Relaxed structures from a DFT study of Cu on Mo's site in MoSe2 (P63/mmc)

They can include metastable forms and reference structures, such as a clean host or a free molecule. Learned potentials proposed many of the starting structures, and made any amorphous part.

A periodic cell (CuMo17Se36, charge -3, atomic moments summing to 1.7 μB), relaxed in r2SCAN+rVV10 with forces of up to 0.13 eV/Å left:
54
Lattice="9.916 0 0 4.958 8.5875 0 0 0 13.0926" pbc="T T T"
Se 1.811 0.881 1.521
Se 4.974 0.937 1.549
Se 8.133 0.916 1.53
Se 6.619 3.868 1.639
Se 8.329 6.624 1.611
Se 4.965 6.696 1.615
Se 11.526 6.652 1.58
Se 3.259 3.837 1.663
Se 9.913 3.649 1.869
Cu 9.935 1.342 3.048
Mo 6.702 7.606 3.228
Mo 13.14 7.601 3.235
Mo 3.416 1.891 3.263
Mo 6.505 1.945 3.259
Mo 4.943 4.797 3.281
Mo 11.553 4.872 3.345
Mo 9.935 7.642 3.283
Mo 8.236 4.823 3.35
Se 1.646 1.011 4.813
Se 8.314 1.055 4.79
Se 3.293 3.817 4.929
Se 6.579 3.839 4.949
Se 4.966 6.742 4.884
Se 4.983 0.949 4.982
Se 8.27 6.736 4.966
Se 11.578 6.755 4.996
Se 9.903 3.945 5.065
Se 8.264 4.78 8.143
Se 11.565 4.779 8.142
Se 3.303 1.917 8.153
Se 6.613 1.915 8.155
Se 9.916 1.919 8.156
Se 4.956 4.787 8.153
Se 6.607 7.646 8.155
Se 9.915 7.646 8.156
Se 13.22 7.65 8.151
Mo 1.66 0.966 9.821
Mo 4.962 0.972 9.821
Mo 8.266 0.965 9.822
Mo 3.305 3.831 9.817
Mo 6.616 3.832 9.816
Mo 9.919 3.837 9.813
Mo 4.958 6.699 9.82
Mo 8.263 6.687 9.816
Mo 11.576 6.688 9.815
Se 3.304 1.919 11.486
Se 6.613 1.918 11.487
Se 9.917 1.922 11.481
Se 4.957 4.782 11.48
Se 8.264 4.776 11.482
Se 11.564 4.778 11.483
Se 6.613 7.643 11.485
Se 9.917 7.639 11.477
Se 13.215 7.646 11.487

A periodic cell (CuMo17Se36, charge -1), relaxed in r2SCAN+rVV10 with forces of up to 0.14 eV/Å left:
54
Lattice="9.916 0 0 4.958 8.5875 0 0 0 13.0926" pbc="T T T"
Se 1.744 0.883 1.601
Se 4.957 0.941 1.59
Se 3.28 3.839 1.641
Se 6.595 3.867 1.616
Se 4.966 6.713 1.624
Se 8.317 6.662 1.579
Se 11.526 6.66 1.57
Se 8.234 0.952 1.651
Se 9.877 3.766 1.727
Cu 9.949 1.367 3.218
Mo 3.373 1.938 3.276
Mo 6.53 1.979 3.273
Mo 4.942 4.807 3.278
Mo 8.226 4.827 3.292
Mo 11.556 4.836 3.304
Mo 6.717 7.571 3.258
Mo 9.928 7.618 3.277
Mo 13.138 7.572 3.26
Se 8.287 1.011 4.835
Se 1.691 0.93 4.863
Se 3.295 3.836 4.933
Se 6.588 3.856 4.944
Se 9.879 3.864 4.943
Se 4.967 6.731 4.908
Se 4.971 0.942 4.954
Se 8.298 6.691 4.977
Se 11.548 6.704 4.99
Se 3.304 1.919 8.162
Se 6.61 1.919 8.164
Se 9.915 1.92 8.16
Se 4.956 4.784 8.16
Se 8.262 4.779 8.157
Se 11.563 4.779 8.154
Se 6.609 7.642 8.163
Se 9.915 7.645 8.163
Se 13.221 7.644 8.162
Mo 1.656 0.969 9.822
Mo 4.961 0.969 9.822
Mo 8.269 0.969 9.822
Mo 3.306 3.833 9.819
Mo 6.614 3.833 9.82
Mo 9.918 3.832 9.819
Mo 4.962 6.693 9.822
Mo 8.267 6.69 9.821
Mo 11.573 6.69 9.819
Se 3.303 1.92 11.48
Se 6.612 1.918 11.48
Se 9.916 1.92 11.481
Se 4.955 4.781 11.48
Se 8.263 4.777 11.483
Se 11.564 4.778 11.481
Se 6.611 7.642 11.48
Se 9.917 7.64 11.478
Se 13.219 7.643 11.481

A periodic cell (CuMo17Se36, charge -1, atomic moments summing to 1.8 μB), relaxed in r2SCAN+rVV10 with forces of up to 0.13 eV/Å left:
54
Lattice="9.916 0 0 4.958 8.5875 0 0 0 13.0926" pbc="T T T"
Se 5.005 0.929 1.536
Se 1.768 0.891 1.605
Se 3.248 3.813 1.644
Se 6.599 3.847 1.626
Se 4.959 6.685 1.622
Se 8.303 6.685 1.572
Se 11.547 6.696 1.583
Se 8.274 1.008 1.671
Se 9.866 3.843 1.678
Cu 9.979 1.393 3.225
Mo 3.427 1.863 3.256
Mo 6.507 1.943 3.282
Mo 4.934 4.773 3.273
Mo 8.204 4.852 3.287
Mo 11.521 4.856 3.29
Mo 6.696 7.556 3.265
Mo 13.177 7.605 3.259
Mo 9.925 7.652 3.273
Se 8.292 1.045 4.84
Se 1.713 0.916 4.87
Se 3.253 3.801 4.9
Se 6.59 3.853 4.939
Se 9.88 3.899 4.942
Se 4.955 6.696 4.91
Se 4.968 0.929 5.003
Se 8.296 6.701 4.978
Se 11.563 6.725 4.964
Se 3.303 1.918 8.158
Se 6.611 1.918 8.157
Se 9.916 1.921 8.156
Se 4.952 4.782 8.155
Se 8.263 4.779 8.152
Se 11.564 4.779 8.15
Se 6.606 7.641 8.157
Se 9.916 7.643 8.158
Se 13.22 7.644 8.156
Mo 1.656 0.967 9.816
Mo 4.962 0.968 9.817
Mo 8.27 0.969 9.816
Mo 3.305 3.831 9.816
Mo 6.613 3.833 9.815
Mo 9.919 3.833 9.816
Mo 4.959 6.692 9.816
Mo 8.265 6.689 9.815
Mo 11.573 6.69 9.815
Se 3.303 1.917 11.477
Se 6.612 1.919 11.473
Se 9.916 1.919 11.476
Se 4.954 4.78 11.476
Se 8.261 4.778 11.477
Se 11.564 4.778 11.479
Se 6.609 7.641 11.474
Se 9.917 7.639 11.472
Se 13.219 7.643 11.476

A periodic cell (CuMo17Se36, charge +1), relaxed in r2SCAN+rVV10 with forces of up to 0.15 eV/Å left:
54
Lattice="9.916 0 0 4.958 8.5875 0 0 0 13.0926" pbc="T T T"
Se 1.85 0.798 1.496
Se 5.001 0.932 1.575
Se 8.257 0.999 1.61
Se 3.224 3.813 1.642
Se 6.564 3.86 1.611
Se 8.331 6.617 1.555
Se 11.545 6.642 1.609
Se 4.947 6.679 1.583
Se 9.841 3.739 1.763
Cu 10.062 1.44 3.068
Mo 3.35 1.88 3.244
Mo 6.71 7.544 3.206
Mo 13.198 7.638 3.238
Mo 6.55 1.992 3.27
Mo 4.91 4.786 3.269
Mo 8.155 4.827 3.319
Mo 11.49 4.801 3.347
Mo 9.922 7.62 3.269
Se 1.694 0.894 4.831
Se 8.405 1.128 4.758
Se 4.968 0.94 4.93
Se 3.264 3.788 4.928
Se 4.961 6.732 4.886
Se 11.587 6.743 4.945
Se 6.539 3.856 4.973
Se 9.841 3.973 5.024
Se 8.269 6.717 4.989
Se 8.257 4.778 8.149
Se 11.564 4.779 8.144
Se 13.218 7.643 8.15
Se 3.301 1.911 8.152
Se 6.61 1.915 8.15
Se 9.915 1.912 8.153
Se 4.949 4.783 8.15
Se 6.605 7.641 8.154
Se 9.917 7.642 8.152
Mo 1.655 0.966 9.812
Mo 4.964 0.966 9.807
Mo 8.267 0.966 9.809
Mo 3.304 3.829 9.803
Mo 6.609 3.831 9.804
Mo 9.918 3.829 9.802
Mo 4.957 6.694 9.809
Mo 8.266 6.69 9.805
Mo 11.573 6.69 9.805
Se 3.306 1.918 11.463
Se 6.609 1.919 11.462
Se 9.914 1.918 11.465
Se 4.949 4.778 11.462
Se 8.26 4.776 11.46
Se 11.562 4.777 11.462
Se 6.608 7.635 11.463
Se 9.917 7.638 11.461
Se 13.214 7.643 11.467

A periodic cell (CuMo17Se36, charge +1, atomic moments summing to 1.8 μB), relaxed in r2SCAN+rVV10:
54
Lattice="9.916 0 0 4.958 8.5875 0 0 0 13.0926" pbc="T T T"
Se 1.784 0.841 1.523
Se 4.97 0.928 1.56
Se 8.188 0.92 1.566
Se 3.264 3.831 1.639
Se 6.624 3.85 1.637
Se 8.33 6.618 1.582
Se 11.523 6.636 1.593
Se 4.956 6.674 1.588
Se 9.897 3.703 1.801
Cu 9.949 1.435 3.051
Mo 3.37 1.904 3.243
Mo 6.686 7.577 3.213
Mo 13.166 7.598 3.234
Mo 6.538 1.938 3.257
Mo 4.943 4.787 3.273
Mo 11.551 4.825 3.343
Mo 9.924 7.635 3.28
Mo 8.236 4.836 3.359
Se 1.617 0.984 4.788
Se 8.352 1.052 4.779
Se 4.96 0.949 4.949
Se 3.295 3.809 4.937
Se 4.963 6.722 4.89
Se 6.586 3.828 4.956
Se 11.577 6.744 4.977
Se 8.257 6.756 4.983
Se 9.871 3.996 5.063
Se 3.302 1.914 8.146
Se 6.613 1.913 8.146
Se 9.916 1.915 8.147
Se 4.957 4.782 8.145
Se 8.261 4.778 8.146
Se 11.567 4.777 8.143
Se 6.608 7.644 8.147
Se 9.916 7.643 8.148
Se 13.223 7.645 8.144
Mo 1.654 0.966 9.806
Mo 4.962 0.967 9.801
Mo 8.269 0.966 9.806
Mo 3.308 3.829 9.8
Mo 6.614 3.829 9.8
Mo 9.918 3.828 9.799
Mo 4.96 6.692 9.802
Mo 8.266 6.689 9.8
Mo 11.574 6.69 9.799
Se 3.306 1.919 11.457
Se 6.61 1.919 11.459
Se 9.916 1.919 11.463
Se 4.956 4.779 11.457
Se 8.264 4.776 11.458
Se 11.565 4.777 11.458
Se 6.612 7.637 11.458
Se 9.917 7.639 11.454
Se 13.218 7.639 11.46

A periodic cell (CuMo17Se36, charge -2, atomic moments summing to 0.8 μB), relaxed in r2SCAN+rVV10 with forces of up to 0.13 eV/Å left:
54
Lattice="9.916 0 0 4.958 8.5875 0 0 0 13.0926" pbc="T T T"
Se 1.801 0.881 1.504
Se 8.139 0.899 1.532
Se 4.966 0.947 1.578
Se 3.287 3.848 1.647
Se 6.633 3.862 1.644
Se 8.329 6.622 1.61
Se 11.523 6.624 1.597
Se 4.968 6.709 1.613
Se 9.909 3.635 1.861
Cu 9.916 1.363 3.045
Mo 6.708 7.622 3.224
Mo 13.139 7.608 3.233
Mo 3.381 1.935 3.256
Mo 6.52 1.949 3.269
Mo 4.956 4.806 3.28
Mo 11.576 4.823 3.348
Mo 9.93 7.626 3.284
Mo 8.255 4.817 3.356
Se 1.609 1.023 4.798
Se 8.291 1.036 4.817
Se 3.319 3.83 4.942
Se 4.97 6.758 4.881
Se 4.955 0.955 4.955
Se 6.591 3.844 4.956
Se 8.266 6.74 4.967
Se 11.576 6.731 4.979
Se 9.904 3.945 5.081
Se 11.568 4.779 8.15
Se 3.303 1.918 8.156
Se 6.613 1.917 8.155
Se 9.916 1.917 8.157
Se 4.957 4.787 8.155
Se 8.264 4.781 8.151
Se 6.608 7.648 8.156
Se 9.917 7.645 8.158
Se 13.221 7.648 8.155
Mo 1.656 0.967 9.821
Mo 4.962 0.97 9.818
Mo 8.265 0.967 9.821
Mo 3.306 3.831 9.816
Mo 6.614 3.832 9.817
Mo 9.919 3.831 9.813
Mo 4.96 6.695 9.818
Mo 8.265 6.689 9.816
Mo 11.574 6.688 9.816
Se 3.306 1.921 11.479
Se 6.611 1.92 11.479
Se 9.916 1.92 11.481
Se 4.958 4.782 11.477
Se 8.266 4.776 11.479
Se 11.565 4.777 11.479
Se 6.613 7.641 11.479
Se 9.917 7.64 11.474
Se 13.218 7.642 11.481

A periodic cell (CuMo17Se36, charge -2, atomic moments summing to 2.5 μB), relaxed in r2SCAN+rVV10:
54
Lattice="9.916 0 0 4.958 8.5875 0 0 0 13.0926" pbc="T T T"
Se 1.81 0.878 1.515
Se 4.984 0.929 1.54
Se 8.161 0.937 1.548
Se 8.318 6.63 1.61
Se 4.958 6.682 1.61
Se 11.541 6.662 1.602
Se 3.248 3.824 1.663
Se 6.629 3.85 1.653
Se 9.908 3.701 1.825
Cu 9.953 1.408 3.056
Mo 6.685 7.603 3.23
Mo 13.175 7.623 3.24
Mo 3.42 1.857 3.253
Mo 6.504 1.921 3.261
Mo 4.944 4.782 3.28
Mo 11.535 4.859 3.341
Mo 9.928 7.652 3.284
Mo 8.229 4.835 3.361
Se 1.656 0.996 4.827
Se 8.31 1.052 4.805
Se 3.279 3.799 4.919
Se 4.963 6.726 4.891
Se 4.972 0.942 4.994
Se 6.583 3.829 4.952
Se 8.259 6.75 4.969
Se 11.587 6.752 4.972
Se 9.895 3.981 5.078
Se 8.262 4.78 8.149
Se 3.303 1.916 8.156
Se 6.613 1.916 8.155
Se 9.916 1.917 8.157
Se 4.955 4.784 8.154
Se 11.568 4.78 8.15
Se 6.607 7.646 8.156
Se 9.916 7.644 8.158
Se 13.222 7.649 8.154
Mo 1.657 0.965 9.82
Mo 4.96 0.969 9.817
Mo 8.266 0.967 9.82
Mo 3.305 3.829 9.817
Mo 6.613 3.831 9.816
Mo 9.918 3.833 9.812
Mo 4.959 6.693 9.816
Mo 8.263 6.687 9.815
Mo 11.574 6.688 9.816
Se 3.305 1.919 11.479
Se 6.611 1.92 11.477
Se 9.917 1.921 11.479
Se 4.956 4.779 11.477
Se 8.265 4.776 11.478
Se 11.564 4.777 11.48
Se 6.611 7.639 11.478
Se 9.916 7.639 11.473
Se 13.219 7.642 11.479

A periodic cell (CuMo17Se36, atomic moments summing to 0.9 μB), relaxed in r2SCAN+rVV10 with forces of up to 0.12 eV/Å left:
54
Lattice="9.916 0 0 4.958 8.5875 0 0 0 13.0926" pbc="T T T"
Se 1.808 0.823 1.503
Se 4.99 0.94 1.578
Se 8.236 0.957 1.586
Se 3.239 3.819 1.643
Se 6.585 3.858 1.616
Se 8.325 6.63 1.569
Se 11.535 6.646 1.597
Se 4.945 6.678 1.592
Se 9.862 3.733 1.775
Cu 10.011 1.423 3.072
Mo 3.356 1.887 3.245
Mo 6.7 7.558 3.213
Mo 13.177 7.615 3.236
Mo 6.556 1.981 3.265
Mo 4.925 4.786 3.27
Mo 8.203 4.824 3.314
Mo 11.512 4.819 3.337
Mo 9.927 7.626 3.271
Se 1.661 0.927 4.81
Se 8.382 1.096 4.779
Se 4.974 0.948 4.931
Se 3.272 3.799 4.925
Se 4.957 6.724 4.886
Se 6.564 3.848 4.953
Se 9.857 3.961 5.031
Se 8.268 6.719 4.973
Se 11.578 6.743 4.961
Se 3.302 1.914 8.148
Se 6.612 1.916 8.148
Se 4.952 4.782 8.149
Se 8.258 4.779 8.15
Se 11.565 4.779 8.145
Se 13.221 7.646 8.149
Se 9.917 1.916 8.15
Se 6.607 7.642 8.151
Se 9.916 7.643 8.151
Mo 1.655 0.965 9.81
Mo 4.961 0.967 9.806
Mo 8.268 0.967 9.809
Mo 3.304 3.829 9.805
Mo 6.61 3.83 9.807
Mo 9.917 3.828 9.805
Mo 4.958 6.691 9.808
Mo 8.265 6.688 9.806
Mo 11.572 6.689 9.805
Se 3.307 1.919 11.463
Se 6.61 1.918 11.464
Se 9.916 1.918 11.467
Se 4.951 4.778 11.464
Se 8.262 4.775 11.465
Se 11.564 4.777 11.465
Se 6.609 7.636 11.463
Se 9.917 7.64 11.461
Se 13.218 7.642 11.467

A periodic cell (CuMo17Se36, atomic moments summing to 2.6 μB), relaxed in r2SCAN+rVV10:
54
Lattice="9.916 0 0 4.958 8.5875 0 0 0 13.0926" pbc="T T T"
Se 1.778 0.873 1.53
Se 4.981 0.929 1.558
Se 8.194 0.913 1.577
Se 8.31 6.649 1.6
Se 11.523 6.633 1.611
Se 4.961 6.651 1.599
Se 3.259 3.829 1.66
Se 6.645 3.837 1.664
Se 9.891 3.731 1.798
Cu 9.918 1.441 3.067
Mo 3.38 1.882 3.248
Mo 6.662 7.587 3.237
Mo 13.183 7.595 3.232
Mo 6.532 1.903 3.277
Mo 4.951 4.769 3.287
Mo 9.92 7.65 3.288
Mo 11.548 4.833 3.367
Mo 8.266 4.856 3.357
Se 1.587 0.996 4.782
Se 8.321 1.041 4.814
Se 3.295 3.802 4.945
Se 4.957 6.701 4.902
Se 4.95 0.944 4.976
Se 6.612 3.82 4.952
Se 8.254 6.762 4.982
Se 11.589 6.766 4.978
Se 9.898 4.009 5.079
Se 3.302 1.915 8.164
Se 6.613 1.915 8.163
Se 9.916 1.917 8.164
Se 4.957 4.781 8.162
Se 8.261 4.781 8.163
Se 11.568 4.78 8.16
Se 6.607 7.644 8.164
Se 9.916 7.642 8.167
Se 13.224 7.644 8.164
Mo 1.654 0.967 9.824
Mo 4.961 0.967 9.82
Mo 8.269 0.967 9.824
Mo 3.308 3.829 9.82
Mo 6.614 3.83 9.82
Mo 9.919 3.831 9.819
Mo 4.961 6.691 9.823
Mo 8.265 6.69 9.821
Mo 11.574 6.689 9.82
Se 3.306 1.919 11.478
Se 6.611 1.919 11.477
Se 9.916 1.92 11.482
Se 4.957 4.777 11.479
Se 8.264 4.777 11.48
Se 11.566 4.777 11.479
Se 6.611 7.639 11.478
Se 9.917 7.64 11.475
Se 13.22 7.64 11.48

A periodic cell (CuMo17Se36, charge -4, atomic moments summing to 0.8 μB), relaxed in r2SCAN+rVV10 with forces of up to 0.13 eV/Å left:
54
Lattice="9.916 0 0 4.958 8.5875 0 0 0 13.0926" pbc="T T T"
Se 4.982 0.966 1.538
Se 9.907 3.99 1.484
Se 3.286 3.825 1.619
Se 6.6 3.853 1.604
Se 8.261 6.782 1.584
Se 11.581 6.795 1.557
Se 4.966 6.744 1.664
Se 1.63 1.046 1.76
Se 8.303 1.07 1.759
Mo 8.266 4.875 3.194
Mo 11.546 4.905 3.2
Mo 3.435 1.884 3.285
Mo 6.484 1.938 3.285
Mo 4.947 4.804 3.263
Mo 6.679 7.615 3.327
Mo 13.157 7.606 3.318
Mo 9.928 7.688 3.268
Cu 9.925 1.31 3.502
Se 9.915 3.689 4.676
Se 3.25 3.851 4.873
Se 6.643 3.881 4.886
Se 4.962 6.686 4.95
Se 8.324 6.662 4.939
Se 1.814 0.906 5.028
Se 8.13 0.937 5.014
Se 4.976 0.956 5.029
Se 11.526 6.679 4.969
Se 8.267 4.779 8.149
Se 13.215 7.651 8.144
Se 3.306 1.922 8.151
Se 6.613 1.913 8.154
Se 9.92 1.928 8.161
Se 4.959 4.782 8.154
Se 11.562 4.779 8.152
Se 6.611 7.635 8.151
Se 9.917 7.646 8.16
Mo 1.668 0.959 9.815
Mo 4.956 0.977 9.823
Mo 8.265 0.967 9.819
Mo 3.305 3.829 9.822
Mo 6.62 3.827 9.821
Mo 9.912 3.85 9.831
Mo 4.954 6.699 9.82
Mo 8.263 6.684 9.823
Mo 11.578 6.689 9.823
Se 3.3 1.919 11.495
Se 6.614 1.914 11.495
Se 9.922 1.921 11.482
Se 4.959 4.783 11.49
Se 8.257 4.783 11.502
Se 11.568 4.781 11.498
Se 6.606 7.643 11.486
Se 9.919 7.645 11.487
Se 13.219 7.652 11.489

A periodic cell (CuMo17Se36, charge -5), relaxed in r2SCAN+rVV10 with forces of up to 0.14 eV/Å left:
54
Lattice="9.916 0 0 4.958 8.5875 0 0 0 13.0926" pbc="T T T"
Se 4.967 0.971 1.541
Se 9.913 3.986 1.481
Se 3.29 3.824 1.621
Se 6.6 3.853 1.601
Se 8.26 6.781 1.584
Se 11.582 6.793 1.563
Se 1.633 1.045 1.746
Se 8.284 1.063 1.737
Se 4.966 6.752 1.666
Mo 8.275 4.879 3.189
Mo 11.55 4.901 3.203
Mo 3.43 1.883 3.29
Mo 6.482 1.929 3.278
Mo 4.949 4.809 3.263
Mo 6.684 7.627 3.325
Mo 13.153 7.613 3.322
Mo 9.924 7.687 3.267
Cu 9.919 1.301 3.502
Se 9.914 3.675 4.666
Se 3.256 3.853 4.879
Se 6.648 3.878 4.876
Se 4.964 6.693 4.947
Se 8.322 6.661 4.937
Se 1.821 0.912 5.042
Se 8.123 0.934 5.028
Se 4.984 0.959 5.022
Se 11.526 6.676 4.968
Se 3.3 1.914 8.143
Se 6.619 1.907 8.149
Se 11.569 4.78 8.149
Se 6.616 7.639 8.135
Se 13.206 7.651 8.13
Se 9.923 1.932 8.169
Se 4.956 4.784 8.168
Se 8.263 4.784 8.155
Se 9.916 7.653 8.158
Mo 1.672 0.937 9.816
Mo 8.265 0.946 9.817
Mo 4.954 0.983 9.825
Mo 3.299 3.817 9.823
Mo 6.624 3.82 9.824
Mo 9.918 3.868 9.833
Mo 4.953 6.721 9.82
Mo 8.255 6.692 9.824
Mo 11.582 6.687 9.822
Se 3.293 1.909 11.509
Se 6.623 1.906 11.504
Se 9.923 1.924 11.478
Se 4.957 4.787 11.483
Se 8.255 4.788 11.5
Se 11.576 4.783 11.503
Se 6.611 7.646 11.505
Se 9.919 7.649 11.487
Se 13.212 7.654 11.501

A periodic cell (CuMo17Se36, charge +1, atomic moments summing to 1.5 μB), relaxed in r2SCAN+rVV10 with forces of up to 0.12 eV/Å left:
54
Lattice="9.916 0 0 4.958 8.5875 0 0 0 13.0926" pbc="T T T"
Se 8.249 6.674 1.523
Se 4.909 0.914 1.581
Se 8.243 0.923 1.601
Se 3.216 3.759 1.64
Se 6.568 3.794 1.59
Se 4.927 6.628 1.586
Se 11.51 6.648 1.578
Se 1.609 0.857 1.683
Se 9.818 3.848 1.658
Mo 6.532 1.898 3.231
Mo 13.187 7.546 3.224
Mo 3.303 1.819 3.286
Mo 4.915 4.732 3.26
Mo 11.496 4.807 3.285
Mo 8.133 4.877 3.268
Mo 6.634 7.449 3.275
Mo 9.875 7.607 3.264
Cu 10.228 2.095 3.375
Se 8.388 1.01 4.724
Se 4.968 0.918 4.935
Se 3.24 3.773 4.915
Se 6.575 3.774 4.92
Se 9.842 3.929 4.946
Se 4.906 6.642 4.923
Se 11.55 6.702 4.934
Se 1.71 0.816 4.955
Se 8.261 6.67 5.018
Se 3.314 1.9 8.164
Se 6.621 1.9 8.164
Se 9.924 1.901 8.163
Se 4.963 4.762 8.168
Se 8.267 4.763 8.17
Se 11.577 4.766 8.164
Se 6.615 7.624 8.172
Se 9.926 7.63 8.171
Se 13.23 7.63 8.166
Mo 1.664 0.952 9.822
Mo 4.971 0.954 9.823
Mo 8.277 0.953 9.824
Mo 3.314 3.811 9.823
Mo 6.621 3.81 9.825
Mo 9.928 3.813 9.82
Mo 4.967 6.675 9.826
Mo 8.274 6.676 9.826
Mo 11.584 6.676 9.825
Se 3.312 1.9 11.481
Se 6.621 1.899 11.482
Se 9.926 1.903 11.479
Se 4.961 4.759 11.479
Se 8.271 4.761 11.477
Se 11.575 4.762 11.48
Se 6.616 7.628 11.48
Se 9.928 7.628 11.476
Se 13.228 7.63 11.482

A periodic cell (CuMo17Se36, charge +1, atomic moments summing to 1.5 μB), relaxed in r2SCAN+rVV10 with forces of up to 0.12 eV/Å left:
54
Lattice="9.916 0 0 4.958 8.5875 0 0 0 13.0926" pbc="T T T"
Se 8.29 6.695 1.519
Se 1.692 0.852 1.637
Se 4.96 0.942 1.591
Se 3.251 3.789 1.635
Se 6.596 3.819 1.597
Se 9.851 3.903 1.646
Se 4.949 6.655 1.59
Se 11.554 6.695 1.589
Se 8.331 0.987 1.677
Mo 3.331 1.848 3.277
Mo 6.56 1.932 3.258
Cu 10.21 2.09 3.297
Mo 4.941 4.757 3.268
Mo 11.527 4.83 3.276
Mo 8.152 4.903 3.274
Mo 6.662 7.468 3.263
Mo 9.903 7.632 3.269
Mo 13.22 7.57 3.257
Se 8.389 1.021 4.785
Se 1.706 0.852 4.91
Se 4.98 0.943 4.944
Se 3.259 3.794 4.912
Se 6.597 3.811 4.939
Se 9.856 3.945 4.928
Se 4.946 6.663 4.936
Se 11.566 6.71 4.944
Se 8.286 6.703 5.021
Se 3.298 1.901 8.159
Se 6.607 1.903 8.159
Se 9.91 1.903 8.161
Se 4.948 4.764 8.163
Se 8.254 4.766 8.162
Se 11.563 4.768 8.158
Se 6.603 7.63 8.165
Se 9.913 7.633 8.164
Se 13.215 7.632 8.16
Mo 1.652 0.955 9.82
Mo 4.959 0.958 9.817
Mo 8.264 0.956 9.818
Mo 3.301 3.815 9.817
Mo 6.608 3.816 9.818
Mo 9.915 3.818 9.815
Mo 4.955 6.68 9.818
Mo 8.262 6.681 9.818
Mo 11.571 6.68 9.818
Se 3.299 1.904 11.476
Se 6.606 1.903 11.477
Se 9.91 1.906 11.474
Se 4.947 4.763 11.473
Se 8.257 4.765 11.471
Se 11.56 4.767 11.475
Se 6.603 7.628 11.474
Se 9.915 7.63 11.471
Se 13.215 7.632 11.476

A periodic cell (CuMo17Se36, atomic moments summing to 2.3 μB), relaxed in r2SCAN+rVV10 with forces of up to 0.13 eV/Å left:
54
Lattice="9.916 0 0 4.958 8.5875 0 0 0 13.0926" pbc="T T T"
Se 8.325 6.69 1.537
Se 1.753 0.865 1.589
Se 5.043 0.944 1.573
Se 3.294 3.788 1.607
Se 6.629 3.808 1.594
Se 9.913 3.915 1.587
Se 4.987 6.653 1.591
Se 11.618 6.721 1.567
Se 8.445 1.024 1.728
Mo 3.381 1.833 3.238
Cu 10.269 2.084 3.189
Mo 11.563 4.844 3.239
Mo 8.223 4.854 3.246
Mo 6.685 7.509 3.248
Mo 9.967 7.637 3.25
Mo 6.612 1.933 3.268
Mo 4.97 4.749 3.25
Mo 13.267 7.57 3.264
Se 8.38 0.988 4.85
Se 1.713 0.877 4.875
Se 5.009 0.94 4.933
Se 3.283 3.781 4.877
Se 6.627 3.821 4.916
Se 9.912 3.866 4.869
Se 4.993 6.646 4.916
Se 11.604 6.698 4.936
Se 8.323 6.685 4.958
Se 3.305 1.904 8.125
Se 6.615 1.905 8.124
Se 9.919 1.907 8.127
Se 4.954 4.765 8.127
Se 8.264 4.767 8.127
Se 11.568 4.768 8.125
Se 6.61 7.631 8.129
Se 9.92 7.634 8.13
Se 13.224 7.635 8.124
Mo 1.657 0.955 9.786
Mo 4.964 0.958 9.784
Mo 8.271 0.957 9.784
Mo 3.306 3.815 9.785
Mo 6.614 3.816 9.783
Mo 9.921 3.818 9.785
Mo 4.96 6.679 9.783
Mo 8.268 6.68 9.783
Mo 11.577 6.681 9.784
Se 3.307 1.904 11.444
Se 6.615 1.905 11.443
Se 9.918 1.906 11.444
Se 4.955 4.766 11.441
Se 8.262 4.767 11.44
Se 11.569 4.769 11.444
Se 6.609 7.629 11.44
Se 9.921 7.632 11.438
Se 13.224 7.634 11.443

A periodic cell (CuMo17Se36, atomic moments summing to 2.4 μB), relaxed in r2SCAN+rVV10 with forces of up to 0.21 eV/Å left:
54
Lattice="9.916 0 0 4.958 8.5875 0 0 0 13.0926" pbc="T T T"
Se 8.287 6.689 1.541
Se 1.671 0.907 1.625
Se 4.975 0.93 1.554
Se 8.273 0.911 1.641
Se 3.286 3.806 1.608
Se 6.643 3.792 1.622
Se 4.954 6.647 1.589
Se 11.535 6.673 1.567
Se 9.893 3.849 1.658
Mo 3.363 1.875 3.229
Mo 6.646 7.529 3.237
Mo 13.185 7.538 3.247
Mo 6.535 1.868 3.275
Cu 9.744 2.056 3.314
Mo 4.963 4.745 3.257
Mo 11.582 4.837 3.272
Mo 8.241 4.872 3.27
Mo 9.899 7.637 3.256
Se 1.582 0.957 4.797
Se 8.248 0.927 4.869
Se 3.29 3.79 4.896
Se 6.632 3.802 4.914
Se 9.906 3.925 4.941
Se 4.957 6.657 4.905
Se 4.915 0.931 4.952
Se 8.264 6.718 4.97
Se 11.547 6.697 4.953
Se 3.303 1.909 8.149
Se 6.612 1.908 8.146
Se 9.917 1.91 8.147
Se 4.958 4.771 8.15
Se 11.572 4.772 8.149
Se 13.224 7.636 8.149
Se 8.264 4.773 8.15
Se 6.609 7.637 8.15
Se 9.918 7.638 8.154
Mo 1.655 0.96 9.809
Mo 4.963 0.962 9.807
Mo 8.269 0.96 9.806
Mo 3.31 3.82 9.809
Mo 6.616 3.82 9.806
Mo 9.921 3.822 9.806
Mo 4.963 6.683 9.808
Mo 8.266 6.685 9.807
Mo 11.576 6.683 9.807
Se 3.304 1.908 11.468
Se 6.614 1.909 11.465
Se 9.916 1.911 11.466
Se 4.961 4.769 11.465
Se 8.264 4.771 11.463
Se 11.57 4.771 11.465
Se 6.611 7.636 11.465
Se 9.92 7.635 11.46
Se 13.223 7.636 11.466
